Cu5In [No. 65] was studied in vdW-DF-C09, where its density of states within about 0.2 eV of the Fermi level equals 0.309 states/eV per atom.
Within DFT-r2SCAN, a neutral H interstitial in TaNb2Mn3 [No. 123] (supercell of 24 atoms) is found to have a largest shift of a host atom of 0.103 Å.
Within DFT-r2SCAN, Ti2WAl [No. 123] is found to have a density of states within about 0.2 eV of the Fermi level of 0.547 states/eV per atom and a mean Fermi velocity of 4.177 10⁵ m/s.
As on the O site (site 4 of 5) in Bi2Se3O10 [No. 15] (site fraction 1/20) was studied in N12, where its net spin moment of the cell equals 1 μB and its largest spin moment on one atom equals 0.393 μB.
The (101) surface of W5Mo4 [I4/mmm] (11.9 Å film) was studied in DFT-PBEsol, where its density of states within about 0.2 eV of the Fermi level equals 0.781 states/eV per atom.
K2Pd3Te4 [No. 69] was studied in PET-MAD-S 1.6 (machine-learned potential), where its volume equals 30.3 Å³/atom.
A neutral H vacancy in BaMgBiH [P3m1] (32-atom cell, from the pure elements) was studied in r2SCAN+rVV10, where its formation energy equals 1.07 eV.
Within PET-OMat-S (machine-learned potential), Li on the Ag site (12-fold site) in Sr2Pt5Ag5 [No. 47] (site fraction 1/10) is found to have a substitution energy of -0.67 eV.
GaAl2P3 [Cmc21] was studied in DFT-r2SCAN, where its formation energy equals -0.67 eV/atom.
Within DFT-PBEsol, a neutral F-site vacancy (site 1 of 3) in Sc2InF7 [No. 65] (supercell of 30 atoms) is found to have a net spin moment of the cell of 1 μB and a largest spin moment on one atom of 0.128 μB.
Within BEEF-vdW, LaAuZn2(001) surface [No. 63] (10.1 Å slab) (remark: doubtful: it includes the strain energy of another functional's geometry) is found to have a surface energy of 0.96 J/m2.
Fe3Pt4Ni2 [No. 12] was studied in r2SCAN+rVV10, where its magnetic moment equals 1.40 μB/atom.
Within DFT-PBEsol, In5NP2Sb2(11-20) surface [No. 160] (4.2 Å slab) is found to have a surface energy of 0.29 J/m2.
A sheet of ordered WSe0.5Te1.5 [No. 8] (number of layers: 3) was studied in r2SCAN+SOC, where its computed smallest direct gap equals 0.449 eV.
Within DFT-r2SCAN, a neutral Pt antisite on the Fe site in Fe2Pt3Ni3 [No. 47] (32-site supercell, all Δμ = 0 relative to the elemental phases) is found to have a formation energy of 0.85 eV.
Within r2SCAN+SOC, Sc6SeS5(010) surface [No. 12] (5.5 Å slab) is found to have a work function of 2.78 eV.
A neutral Ru-site vacancy (next to 7 Ti and 1 W) in Ti3WRu4 [No. 166] (supercell of 32 atoms) was studied in DFT-HSE06, where its density of states within about 0.4 eV of the Fermi level equals 0.437 states/eV per atom.
Fe4Co3Pd(110) surface [No. 141] (4.1 Å slab) was studied in DFT-r2SCAN, where its magnetic moment equals 2.28 μB/atom.
Within DFT-PBEsol, B8P2As2BiSb3 [No. 6] is found to have a volume of 15.5 Å³/atom.
In experiments on Ga2AlN3 (alloy, P63mc), the band gap is 4.09 eV (film, photoluminescence peak). Within DFT-HSE06, a neutral N-site vacancy (site 3 of 6) in Ga2AlN3 [No. 6] (supercell of 24 atoms) is found to have a computed widest gap near the Fermi level of 2.162 eV and a computed gap between filled and empty levels of 0.000 eV.
NaYTl2Cl6 [No. 148] was studied in r2SCAN+SOC, where its electron effective mass equals 0.88 m_e.
Cd substituting for Ni in Ni2B [I4/mcm] (1 in 16) was studied in rMS-RPBEl, where its density of states within about 0.4 eV of the Fermi level equals 0.587 states/eV per atom.
S on the Sb site (site 2 of 2) in trizinc diantimonide (Zn3Sb2) [No. 2] (site fraction 1/12) was studied in DFT-HSE06, where its density of states within about 0.4 eV of the Fermi level equals 0.079 states/eV per atom.
ScHfZrTi5 [No. 38] was studied in DFT-r2SCAN, where its volume equals 19.4 Å³/atom.
BaAgGa3(100) surface [No. 107] (4.5 Å slab) was studied in DFT-r2SCAN (remark: doubtful), where its density of states within about 0.2 eV of the Fermi level equals 0.657 states/eV per atom.
A neutral Au interstitial in Y2Pt3AuAl4 [P-4m2] (30-atom cell) was studied in r2SCAN+rVV10, where its density of states within about 0.4 eV of the Fermi level equals 0.465 states/eV per atom.
Within DFT-HSE06, a neutral Ba-site vacancy in Ba2Au2SnAs [No. 187] (24-site supercell, all Δμ = 0 relative to the elemental phases) (remark: doubtful: it includes the strain energy of another functional's geometry) is found to have a formation energy of 3.97 eV.
MoPd2 [Cmcm] was studied in MACE-MPA-0 (machine-learned potential), where its formation energy equals -0.08 eV/atom.
Within DFT-PBEsol, Ru2CoNi3(11-20) surface [No. 156] (6.5 Å slab) is found to have a work function of 4.59 eV.
Within r2SCAN+rVV10, Al on the Mn site in manganese selenide (MnSe) [No. 119] (site fraction 1/16) is found to have a substitution energy of 1.09 eV.
Within HSE12, Ta2RuFe3(10-10) surface [No. 194] (12.4 Å slab) is found to have a density of states within about 0.2 eV of the Fermi level of 0.386 states/eV per atom, a spin polarisation near the Fermi level of 15.66 % and a largest spin moment on one atom of 3.514 μB.
Within DFT-HSE06, a (0001) slab of potassium calcium bromide (KCaBr3) [No. 148] (14.3 Å slab) is found to have a mean distance to the nearest neighbour of 2.963 Å, a distance between the film's outermost nuclei of 10.86 Å and a shortest distance between two atoms of 2.826 Å.